SnS (P3m1), +1.5% biaxial strain in the (0001) plane; PBEsol on HSE06 bands with spin–orbit coupling; electron mobility at 300 K (mean over directions) 94.16 cm²/(V s); electron mobility at 300 K (in the strained plane, on average) 102.8 cm²/(V s); electron mobility at 300 K (normal to the strained plane) 76.96 cm²/(V s) [measured: SnS (Pnma): electron mobility = 8.3 cm²/(V s) (polycrystal, n-type, grain-boundary scattering present)]
Ga3B2P3Sb2 (R3m); DFT (PBEsol); density of states within about 0.2 eV of the Fermi level 0.121 states/eV per atom
CdO2Zn (P4/mmm); DFT (PBEsol); volume 11 Å³ per atom
N3Nb2Ti (P6_3/mmc); hybrid DFT (HSE06) (remark: doubtful: it includes the strain energy of another functional's geometry); formation energy -1.4 eV per atom
Hf2Lu2O7 (C2/m); DFT (r2SCAN); formation energy -3.7 eV per atom
AsCaGaO (P6_3mc); r2SCAN+D3(BJ)-ATM; mean electron effective mass 0.29 electron masses
Bi2CuMnO6 (C2/m); PET-OMat-S (machine-learned potential) (remark: not the ground state); bulk modulus 101 GPa
cubic perovskite BaNbO3 (Pm-3m), at a pressure of 15 GPa; PBEsol+SOC; density of states within about 0.2 eV of the Fermi level 0.223 states/eV per atom
h-BN; DFT (LDA); computed band gap 4.0 eV [measured: band gap = 6.4 eV (hexagonal, approximate)]
AlV6Zn (Pm-3); DFT (r2SCAN); density of states within about 0.2 eV of the Fermi level 1.737 states/eV per atom
Ge2Sn (P-3m1), (0001) biaxial strain, ε = -0.5%; HSE12; volume 26 Å³ per atom
AlHfPtRh (I-4m2); PET-OMat-S (machine-learned potential); volume 16 Å³ per atom
TaWV2S8 (Pmm2), +1.6% biaxial strain in the (010) plane; r2SCAN+D3(BJ); density of states within about 0.4 eV of the Fermi level 0.279 states/eV per atom; spin polarisation near the Fermi level -30.30 %; largest spin moment on one atom 1.306 μB; energy relative to the unstrained cell 7.116 meV/atom; mean in-plane stress, positive in tension 3.851 GPa
ScInN2 (Pmmm); DFT (r2SCAN); bulk modulus 199 GPa
Ca2Cl3O2 (C2/m), -2% axial strain in the [100] direction; AM05; density of states within about 0.2 eV of the Fermi level 0.657 states/eV per atom
HfZr3 (Pmm2); SOGGA; lowest optical phonon at the zone centre (negative if imaginary) 69.47 cm⁻¹
Hf3MgN (Pm-3m); HISS+SOC; density of states within about 0.2 eV of the Fermi level 0.523 states/eV per atom
Al2GaPSb2 (P3m1); PET-OMAD-S (machine-learned potential) (remark: without LO-TO splitting); highest zone-center phonon frequency 405 cm⁻¹
S4Sc3 (I4/mmm), (100) biaxial strain, ε = +1.6%; BEEF-vdW; volume 20 Å³ per atom
PtAu3 (C2/m), +2.4% biaxial strain in the (001) plane; DFT (PBEsol); mean Fermi velocity 7.760 10⁵ m/s; energy relative to the unstrained cell 6.400 meV/atom; mean in-plane stress, positive in tension 2.551 GPa
LiSe2Y (I4_1/amd), using the LiYS2 cell parameters; r2SCANh; computed band gap 2.2 eV
SbScSe (P4/nmm); SevenNet-0 (machine-learned potential); bulk modulus 58 GPa
CsF6HgY (P312), -1% axial strain in the [0001] direction; hybrid DFT (HSE06); computed band gap 5.4 eV
Co8NiRh (P4/m); DFT (LDA); density of states within about 0.4 eV of the Fermi level 1.373 states/eV per atom; spin polarisation near the Fermi level -41.11 %; largest spin moment on one atom 1.662 μB
LiCa2SbO (P4/mmm); DFT (r2SCAN); density 3.755 g/cm³; mean distance to the nearest neighbour 2.474 Å; lattice constant a 4.775 Å; lattice constant c 4.362 Å; mean distance from the Sb site to its 12 nearest neighbours 3.281 Å
rocksalt CTa, (110) biaxial strain, ε = -0.5%; hybrid DFT (HSE06); volume 11 Å³ per atom [measured: unstrained CTa (Fm-3m): volume = 11.04 Å³/atom (diffraction)]
Pd3In2 (P-3m1); hybrid DFT (HSE06); computed band gap 0.0 eV
BeHg2Zn2Se5 (I-4m2), -2.4% uniaxial strain along [100]; N12-SX; computed smallest direct gap 1.300 eV
As2CuIn3S2 (P-4m2), using the CuIn3P2S2 cell parameters; HSE12s; computed smallest direct gap 0.995 eV
CsHNaP (P3m1), at a pressure of 3 GPa; r2SCAN+D4; volume 24 Å³ per atom
Br2INa (C2/m); DFT (LDA); volume 34 Å³ per atom
Ga2S3TeTl2 (P3m1), at a pressure of 0.5 GPa; MACE-MPA-0+D3(BJ) (machine-learned potential) (remark: without LO-TO splitting); highest zone-center phonon frequency 276 cm⁻¹